DFT results

Formula & Symmetry & Case & Theory & Remark & Result & experiment \\
\hline
SnPtS2Te2 & P3m1 & As substituting for S (site 1 of 2), 1 in 8 & r2SCAN+rVV10 & - & energy of substitution 1.01 eV & - \\
LaOH & F-43m & - & hybrid DFT (HSE06) & - & a-axis lattice constant 5.657 Å; ρ 5.722 g/cc; nearest-neighbor distance averaged over all atoms 2.449 Å; shortest interatomic distance 2.449 Å & - \\
ordered Hf₀.₇₅Zr₀.₂₅S₀.₇₅Se₁.₂₅ & P1 & substitutional I on the Se site (site 1 of 5), substituted fraction x = 1/10 & rev-vdW-DF2 & - & a-axis lattice constant 3.701 Å; b-axis lattice constant 6.403 Å; unit-cell edge length c 12.84 Å; ⟨d_NN⟩ (dopant site, 3-fold coordination) 2.943 Å; atomic volume change ΔΩ/Ω_0 1.528 % & - \\
La2Ru3Co & R-3m & neutral O interstitial, 24-atom cell & DFT-PBEsol & - & largest atomic shift in the host crystal 0.317 Å & - \\
ScTl2BiS4 & P2/m & - & rev-vdW-DF2 & - & calculated widest DOS gap near the Fermi level E_F 0.571 eV; calculated energy separation between the highest filled and lowest empty states 0.571 eV & - \\
ordered Sn₀.₄Ge₀.₂Si₀.₄ & P1 & substitutional Sb on the Sn site (site 2 of 4), substituted fraction x = 1/12 & DFT (r2SCAN) & doubtful & energy of substitution 0.61 eV & - \\
Sr2Ti2AsSbOF2 & I4mm & (100) surface, 4.0 Å film & DFT-PBEsol & - & surface energy σ 0.92 J/m^2 & - \\
Co1 P2 U1(100) & P4/nmm & 3.7 Å thick film & DFT-PBEsol & - & density of states N(E) averaged over approximately E_F ± 0.2 eV 1.727 states/eV per atom; electron spin polarization in an energy window around E_F 64.74 %; largest local spin magnetic moment μ_spin 1.719 μ_B & - \\
Ba2 Bi1 Nb1 O6 & C2/c & substitutional Zr on the Bi site, substituted fraction x = 1/4 & vdW-DF & - & calculated widest DOS gap near the Fermi level E_F 2.056 eV; calculated energy separation between the highest filled and lowest empty states 0.000 eV & Ba2 Bi1 Nb1 O6 (double perovskite, R-3): band gap = 2.8 eV (film, 300 K, UV-vis-NIR absorption) \\
Ba1 Ga5 & - & thin film exposing the (101̄0) face, thickness ≈ 8 Å & rMS-RPBEl & - & E_vac − E_F 3.83 eV & - \\
Cu1 Ti1 W1 & - & thin film exposing the (100) face, roughly 8 angstroms thick, using the ordered phase's crystallographic axes, outermost copper atoms replaced by platinum & DFT (r2SCAN) & - & E_vac − E_F 4.11 eV & - \\
Ge2 Ta1 Ti2(100) & P4/mbm & 13.5 Å thick film & SCAN+rVV10 & - & E_vac − E_F 4.29 eV & - \\
Au1 Cu2 Mg1(100) & I4/mmm & 7.7 Å thick film & MACE-MPA-0 (machine-learned potential) & - & surface energy σ 1.04 J/m^2 & - \\
In1 Ir1 O4 & P2/c & - & HISS+SOC & doubtful & calculated smallest direct gap 1.988 eV & - \\
SnGeSi4C4 & Cm & - & DFT-PBEsol & - & cell volume per atom 13.0 Å3/atom & - \\
Hf4 N5 & I4/m & neutral vacancy on the Hf sublattice, 36-site supercell & r2SCAN+SOC & - & density of states N(E) averaged over approximately E_F ± 0.4 eV 0.001 states/eV per atom & - \\